Calculated properties

When B$_{2}$La$_{3}$N$_{3}$Ni$_{2}$ (space group I4/mmm) (under biaxial strain of -1.2% in the (001) plane) is calculated with rSCAN, the near-Fermi-level density of states (DOS, window half-width ≈ 0.2 eV) is 0.387 states/eV per atom.
We ran PBEsol on LiCr3O8 (space group Pnnm) (+1% uniaxial strain along [001]) (remark: not the ground state) and found that its net spin moment is 0.25 μB per atom.
When Nb$_{4}$Pb$_{3}$S$_{16}$Sr$_{3}$ (space group C2/m) is calculated with LDA, the calculated minimum direct energy gap is 1.534 eV.
We ran PET-MAD-S 1.6 (machine-learned potential) on ordered YMg$_{1.5}$Zn$_{2.5}$ (space group Amm2) and found that its volume per atom is 20.4 Å³ per atom.
We ran rev-vdW-DF2 on germanium monotelluride (space group P6$_{3}$mc) and found that its E$_{form}$ is 0.08 eV atom⁻¹. Experiment gives GeTe (R3m) a formation enthalpy of -7.8 kcal/mol (298 K).
We ran PBEsol on ordered AlP$_{0.5}$As$_{0.5}$ (space group R3m) and found that its CBM effective mass is 0.32 mₑ.
We ran SevenNet-0 (machine-learned potential) on cubic hafnium dioxide (space group Fm$\bar{3}$m) and found that its Hill-averaged shear modulus G$_{H}$ is 105.7 GPa, its isotropic Young's modulus in the Voigt–Reuss–Hill (VRH) scheme is 276.3 GPa, its elastic stiffness c11 is 481.9 GPa, its elastic stiffness c12 is 117.2 GPa, its elastic stiffness c44 is 72.17 GPa and its Poisson's ratio ν$_{H}$ in the Hill approximation is 0.307. In experiments on HfO2 (P21/c), the shear modulus is 109.2 GPa (powder, sonic resonance at room temperature) and the Young's modulus is 283.6 GPa (powder, sonic resonance at room temperature). In experiments on HfO2 (phase not stated), the Poisson's ratio is 0.2.
We ran PBE+U on GdIn$_{4}$Na$_{7}$ (space group C222$_{1}$) and found that its volume per atom is 30.1 Å³ per atom.